Simulation summary

| Formula | Symmetry | Case | Theory | Remark | Result | measured |
|---|---|---|---|---|---|---|
| Zr4Co3RuSi4 | P-1 | - | r²SCAN | - | mean atomic volume 15.0 A^3/atom | - |
| Fr2Na3Br5 | C2/m | (100) surface, 13.2 Å film | HSE | - | IP 6.22 eV | - |
| CdHg$_4$SeS$_4$ | P1 | - | r²SCAN | - | ΔE$_f$ -0.32 eV atom⁻¹ | - |
| Zr$_2$Ti$_3$N$_5$ | Immm | - | PET-OMat-S (machine-learned potential) | - | modulus of rigidity (Hill average) 133.7 GPa; Hill-averaged Young's modulus 340.5 GPa; Hill-averaged Poisson ratio 0.274; longitudinal wave velocity of the polycrystalline aggregate 8.368 km/s; transverse acoustic velocity v$_T$ in polycrystalline form 4.670 km/s; Debye temperature from elastic constants 701.8 K | - |
| W$_2$TiVO$_8$ (100) | Imm2 | film 10.1 angstroms in thickness | GGA-PBEsol | - | mean nearest-neighbour (NN) spacing 1.887 angstrom; vertical distance between the film's topmost and bottommost nuclei 9.295 angstrom; shortest interatomic distance 1.789 angstrom | - |
| PtNi5 | P-3m1 | (10-10) surface, 4.4 Å film | r²SCAN | - | mean density of states in a window of roughly ±0.2 eV centred on E$_F$ 1.103 states/eV per atom; spin polarization near E$_F$ -67.85 %; maximum local spin moment 1.035 Bohr magnetons | - |
| ScWCr$_4$ | F$\bar{4}$3m | neutral chromium-on-scandium antisite defect, relative to the pure elements, supercell of 24 atoms | LDA | doubtful: it includes the strain energy of another functional's geometry | formation energy 1.77 eV | - |
| Sc$_2$Cu$_2$Bi | P4/mbm | - | MACE-MPA-0 (machine-learned potential) | - | mean atomic volume 19.2 A^3/atom | - |
| L12 MnPd$_3$ (111) | - | film 11.1 angstroms in thickness | GGA-PBEsol | - | mean nearest-neighbour (NN) spacing 2.691 angstrom; vertical distance between the film's topmost and bottommost nuclei 8.890 angstrom; shortest interatomic distance 2.673 angstrom | - |
| Ba$_4$CaTa$_3$O$_{12}$ | Im$\bar{3}$m | - | HSE | - | Hill-averaged Poisson ratio 0.279 | - |
| SrMg$_2$YAu$_4$ | R$\bar{3}$m | neutral magnesium vacancy, 32-atom simulation cell | r²SCAN | - | avg. 1NN radial relaxation around the defect (+ outward, − inward) -0.018 angstrom | - |
| Cu3N | Pm-3m | Nb substituting for Cu, 1 in 24 | PET-OMat-S (machine-learned potential) | - | substitutional energy 1.25 eV | - |
| delafossite YbAgO$_2$ | - | neutral oxygen interstitial, relative to the pure elements, supercell of 28 atoms | rMS-RPBEl | doubtful: it includes the strain energy of another functional's geometry | formation energy 1.57 eV | - |
| Pd$_2$AuSnSb | P3m1 | lead at the tin position, 1 in every 6 substituted | HSE | - | mean density of states in a window of roughly ±0.4 eV centred on E$_F$ 0.303 states/eV per atom | - |
| Ge$_2$SeTe (010) | Cm | film 8.1 angstroms in thickness | LAK | - | IP 4.92 eV | - |
| Hf$_2$ZrSnS$_8$ | C2/m | - | r²SCAN+rVV10 | doubtful: the gap is so narrow that the bands may be inverted | m$_h$* (harmonic average over directions) 0.822 m₀ | - |
| PrFe$_2$Si$_2$ (101) | I4/mmm | film 3.6 angstroms in thickness | MS0 | doubtful: it includes the strain energy of another functional's geometry | E$_{surf}$ 2.05 J m⁻² | - |
| gamma′-Ni$_3$Al | Pm$\bar{3}$m | - | WC | - | mean density of states in a window of roughly ±0.4 eV centred on E$_F$ 0.945 states/eV per atom; spin polarization near E$_F$ -24.43 %; maximum local spin moment 0.259 Bohr magnetons | ordered moment 0.075 μB (cubic Cu3Au type (L1_2), for Ni, magnetisation) |
| RuPtNi$_2$Al$_4$ (110) | P4mm | film 10.6 angstroms in thickness | r²SCAN | - | mean density of states in a window of roughly ±0.2 eV centred on E$_F$ 0.399 states/eV per atom | - |
| AsP$_3$ | R3 | - | r²SCAN | - | C$_{44}$ 40.48 GPa; Hill-averaged Poisson ratio 0.267; longitudinal wave velocity of the polycrystalline aggregate 4.744 km/s; transverse acoustic velocity v$_T$ in polycrystalline form 2.675 km/s; Debye temperature from elastic constants 322.9 K | - |
| PdNi$_4$ | I4/m | - | PBEsol+DMFT | - | maximum long-time d-shell magnetic moment in the paramagnetic phase 0.415 Bohr magnetons; maximum short-time (τ = 0) d-shell moment 1.043 Bohr magnetons; quasiparticle mass enhancement 1/Z 2.561 | - |
| infinite-layer BaCuO$_2$ | - | - | HSE | - | C$_{33}$ 175.8 GPa; C$_{44}$ 51.04 GPa; Hill-averaged Poisson ratio 0.266; longitudinal wave velocity of the polycrystalline aggregate 5.406 km/s; transverse acoustic velocity v$_T$ in polycrystalline form 3.054 km/s; Debye temperature from elastic constants 409.4 K | - |
| La2Ir2ZnPd | C2/m | - | vdW-DF | - | mean atomic volume 20.5 A^3/atom | - |
| CaVGe$_3$ (11$\bar{2}$0) | P6$_3$/mmc | film 12.3 angstroms in thickness | GGA-PBEsol | - | work function 4.53 eV | - |
| Ti$_4$MoBi | C2/m | - | HSE | - | mean density of states in a window of roughly ±0.4 eV centred on E$_F$ 0.478 states/eV per atom | - |
| Pt2Pd9Cu | P4/mmm | - | vdW-DF3-opt2 | - | mean density of states in a window of roughly ±0.4 eV centred on E$_F$ 1.518 states/eV per atom | - |
| Cd$_8$S$_7$Se | R3m | neutral cadmium interstitial, relative to the pure elements, supercell of 48 atoms | r²SCAN+SOC | doubtful: it includes the strain energy of another functional's geometry | formation energy 2.47 eV | - |
| AlB$_3$P$_4$ | R3m | neutral boron-on-phosphorus antisite defect (site 3 of 4), relative to the pure elements, supercell of 32 atoms | HSE | doubtful: it includes the strain energy of another functional's geometry | formation energy 1.48 eV | - |
| CaTiF$_6$ (100) | C2/m | film 12.3 angstroms in thickness | r²SCAN | - | E$_{surf}$ 0.33 J m⁻² | - |
| BaInGa$_2$Ge | C2 | - | HSE | doubtful: it includes the strain energy of another functional's geometry | ΔE$_f$ -0.39 eV atom⁻¹ | - |
| Y$_4$P$_3$Se | I4/mmm | neutral phosphorus vacancy (site 1 of 2), 32-atom simulation cell | HSE | - | mean density of states in a window of roughly ±0.4 eV centred on E$_F$ 0.220 states/eV per atom | - |
| Cu$_2$Ni$_3$Sn$_2$ (010) | Cm | film 9.7 angstroms in thickness | LDA | - | mean density of states in a window of roughly ±0.2 eV centred on E$_F$ 0.713 states/eV per atom | - |